At the DFT-r2SCAN level, trigonal GdCu18In9Ga8O36 (P-3m1) shows an energy of formation of -1.42 eV per atom. According to DFT-r2SCAN, orthorhombic BaIrIn4 (Pmma) has a net moment of 0.00 μB per atom. At the DFT-HSE06 level, monoclinic SrLuGaSiO6 (P2_1/c) shows a theoretical band gap of 5.88 eV. At the DFT-HSE06 level, monoclinic lanthanum lutetium oxide (Cm) shows a theoretical band gap of 4.75 eV. Measurements on LaLuO3 (perovskite, Pnma) find an optical gap of 5.6 eV. According to DFT-r2SCAN, the (10-11) surface plane of hexagonal Tb2Ir3Si (P6_3/mmc) has a surface energy of 1.68 J/m². According to DFT-HSE06, Pd3As (P42/n) has an energy of formation of -0.49 eV per atom. According to r2SCAN+rVV10, trigonal Pd7Bi8 (P-3m1) has a density of 11.52 g/cm³, an energy above competing phases of 15 meV/atom, a cohesive energy of 3.71 eV/atom and a states at Fermi level of 0.39 per eV per atom. According to DFT-r2SCAN, the (0001) surface plane of rhombohedral Mo2Au2CO2 (R-3m) has a surface energy of 0.04 J/m². At the DFT-r2SCAN level, tetragonal FeNiAl2 (P4/mmm) shows an energy of formation of -0.47 eV per atom. Experiment gives AlFe0.5Ni0.5 (alloy, Pm-3m) a formation enthalpy of -89 kJ/mol (high-temperature direct synthesis calorimetry). At the DFT-r2SCAN level, the (1 0 1) surface plane of orthorhombic Pt3Ga2Si4 (Imm2) shows a surface energy of 1.03 J/m². At the DFT-r2SCAN level, Li8Zr7N12 (C2/m) shows a density of 4.89 g/cm³, an energy above competing phases of 21 meV/atom and a cohesive energy of 5.54 eV/atom. According to DFT-r2SCAN, the (1 0 -2) surface plane of monoclinic Li4CoNi2CuSn4 (P2_1/m) has a surface energy of 0.79 J/m². At the a learned potential, on a structure that the potential relaxed and DFT didn't level, cubic Gd3As5O12 (I-43m) shows a volume by a learned potential, on a structure that it relaxed and DFT didn't of 14.61 Å³ per atom, a formation energy by a learned potential, on a structure that it relaxed and DFT didn't of -2.374 eV per atom and an energy above rivals by a learned potential, on a structure that it relaxed and DFT didn't of 74 meV per atom. According to DFT-r2SCAN, double perovskite Sr2CaMoO6 has an electronic permittivity by r2SCAN of 4.29. At the DFT-r2SCAN level, the (0 1 2) surface plane of orthorhombic Ta3VP4 (Pmm2) shows a surface energy of 2.45 J/m². At the r2SCAN+rVV10 level, monoclinic Mg2MnN2 (C2/m) shows a volume of 11.7 Å³ per atom. At the DFT-r2SCAN level, the (21-30) surface plane of hexagonal Co5Ni (P-62m) shows a surface energy of 2.54 J/m². According to r2SCAN+rVV10, tetragonal Ag5AlTe4 (P-42m) has a density of 6.70 g/cm³, an energy above competing phases of 110 meV/atom, a cohesive energy of 3.06 eV/atom and a states at Fermi level of 0.05 per eV per atom. According to DFT-r2SCAN, Ba2Y2Sc6In4O3 (I4/mmm) has a net moment of 0.00 μB per atom. At the DD-r2SCANH with spin-orbit coupling level, HgBeS2 (I-42d) shows an excess of the least direct gap over the band gap by DD-r2SCANH of 0.00 eV. According to r2SCANh, orthorhombic chromium niobate (Pbcn) has a theoretical least direct gap of 3.11 eV, a density of 5.51 g/cm³ and an energy above competing phases of 6 meV/atom. Experiment gives CrNbO4 (alloy, P42/mnm) a band gap of 2.39 eV (UV-vis diffuse reflectance). At the DFT-HSE06 level, tetragonal Rb4Si5O12 (P-4) shows a theoretical least direct gap of 6.04 eV. According to DFT-r2SCAN, orthorhombic calcium molybdate (Pbcn) has a shear modulus of 34 GPa and a Young's modulus of 88 GPa. Experiment gives CaMoO4 (I41/a) a shear modulus of 40 GPa and a Young's modulus of 103 GPa. According to DFT-HSE06, cubic Bi3Al5O12 (Ia-3d) has an energy of formation of -2.34 eV per atom. According to DFT-r2SCAN, the (11-20) surface plane of rhombohedral Na3AgMo2O8 (R-3m) has a surface energy of 0.54 J/m². At the r2SCAN+rVV10 level, the (1 1 0) surface plane of orthorhombic Lu3Pd5 (Cmcm) shows a surface energy of 1.70 J/m². According to learned potential, on a structure that it relaxed and DFT didn't, the (10-14) surface plane of rhombohedral Y2SnTe (R-3m) (slab: large) has an adsorption energy of H by a learned potential, on a structure that it relaxed and DFT didn't of 0.15 eV, an adsorption energy of S by a learned potential, on a structure that it relaxed and DFT didn't of -1.81 eV and an adsorption energy of H less that of S by a learned potential, on a structure that it relaxed and DFT didn't of 1.96 eV. At the DFT-PBEsol level, trigonal NaSr2CrO4(SO4)(OH) (P3_121) shows a density of 3.57 g/cm³ and an energy above competing phases of 44 meV/atom. At the RPBE level, NbZnAl2 (P4/mmm) (compare: mixture) shows a volume in RPBE of 15.95 Å³ per atom and a formation energy in RPBE of -0.272 eV per atom. According to r2SCAN+rVV10, HgOS (P21) has a net moment of 0.00 μB per atom. According to DFT-r2SCAN, La4Cu3Si3I (P-6m2) has a shear modulus of 41 GPa and a Young's modulus of 102 GPa. At the DFT-HSE06 level, monoclinic MgZnSnIrSbO8 (P2_1) shows a volume of 11.8 Å³ per atom.